r2SCAN+rVV10 predicts that GaCrGeS$_5$ (space group No. 62) has a calculated min. direct gap of 1.29 eV.

r2SCAN meta-GGA predicts that K$_2$LiAsF$_6$ (space group No. 59) has an average volume per atom of 14 Å³ per atom.

When Sr3GaSb3 (P21/c) is measured, the volume is 33.64 Å³/atom (diffraction). r2SCAN meta-GGA predicts that Sr$_3$GaSb$_3$ (space group No. 64) (nonmagnetic calculation) has an average volume per atom of 34 Å³ per atom.

r2SCAN meta-GGA predicts that Be$_{10}$Si$_3$O$_{16}$ (space group No. 31) has a net magnetization of 0.0 μB per atom.

r2SCAN meta-GGA gives HfNbMn2 (space group I4/mmm) an average volume per atom of 17 Å³ per atom.

r2SCAN+U gives Ru$_2$VO$_4$F$_2$ (space group No. 12) an average volume per atom of 12 Å³ per atom.

r2SCAN meta-GGA predicts that SrCuZnF$_7$ (space group No. 15) has a largest local moment of 0.08 Bohr magnetons, a magnetisation μ$_{0M}$ of 0.00 T and an energy gain of the FM state over the most stable alternative spin configuration of 15 meV per magnetic atom.

r2SCAN+rVV10 gives Si$_2$Sb$_2$Te (space group No. 147) an average volume per atom of 29 Å³ per atom.